crystal & symmetry & system & theory & calculated smallest direct gap [eV] & observed \\
\hline
copper germanium selenide (Cu$_{2}$GeSe$_{3}$) & Cc & (010) surface plane, film 11.9 angstroms in thickness & r²SCAN & 0.313 & bulk Cu2GeSe3 (Cc): band gap = 0.81 eV (300 K, optical absorption edge) \\
InGaAlAs3 & Imm2 & (010) surface, 10.4 Å film & HSE06@PBE & 1.553 & - \\
columbite-type tin dioxide(100) slab & - & film 4.8 angstroms in thickness & GGA-PBEsol & 1.048 & SnO2 (Pbcn): band gap = 3.79 eV (film, (100) face, optical transmittance) \\
TiGeO$_{4}$ & I4$_{1}$/a & - & HSE & 4.268 & - \\
MgZnSe2 & R3m & (11-20) surface, 16.6 Å film & GGA-PBEsol & 1.841 & - \\
BeZnSe$_{2}$ & I$\bar{4}$2d & - & GLLB-SC & 3.821 & - \\
MgPbSSe & R3m & - & GGA-PBEsol & 1.012 & - \\
indium monotelluride (InTe) & P6$_{3}$/mmc & - & HSE06@PBE & 0.844 & InTe (P63/mmc): band gap = 1.8 eV (film, 2 layers, scanning tunnelling spectroscopy) \\